First-principles data

| compound | symmetry | system | method | average volume per atom [Å3/atom] | measured |
|---|---|---|---|---|---|
| YAlSi | I41md, no. 109 | - | DFT-r2SCAN | 20.3 | YAlSi (Cmcm): volume 19.57 Å³/atom (diffraction) |
| Sr4Mn2Cr2O11 | I4mm | - | DFT-r2SCAN | 12.0 | - |
| LiV4O8 | I-4m2, no. 119 | - | r2SCAN+U | 10.8 | - |
| Hf3Ni3GaSi2 | P-62m, no. 189 | - | DFT-r2SCAN | 14.7 | - |
| CsNaSiO3 | Fmmm, no. 69 | - | DFT-r2SCAN | 17.9 | - |
| Na2ZrGeSe4 | C2/c, no. 15 | - | r2SCAN+rVV10 | 23.2 | - |
| Ca2CrMoO6 | P21/c | - | DFT-r2SCAN | 11.2 | - |
| rubidium hydrosulfide | P21/m, no. 11 | - | DFT-r2SCAN | 26.6 | - |
| K3PrS3 | R3c, no. 161 | - | DFT-r2SCAN | 27.9 | - |
| LuAgIn | P-62m, no. 189 | NM calculation | DFT-r2SCAN | 22.0 | - |
| Ce2GdTh6 | I4mm, no. 107 | - | DFT-r2SCAN | 31.8 | - |
| K6AsI3 | R3, no. 146 | - | DFT-PBE | 53.0 | - |
| NaGe3P3 | Pmc21, no. 26 | - | DFT-r2SCAN | 22.8 | volume 22.51 Å³/atom (93 K, diffraction) |
| Fe10Zn3Al3C2 | Pmm2, no. 25 | - | DFT-PBE | 11.4 | - |
| Gd3Yb3Tl2N | R3m | - | DFT-r2SCAN | 25.8 | - |
| AgMo3O6(PO4)2 | P21/m, no. 11 | - | r2SCAN+U | 12.8 | volume 12.81 Å³/atom (diffraction) |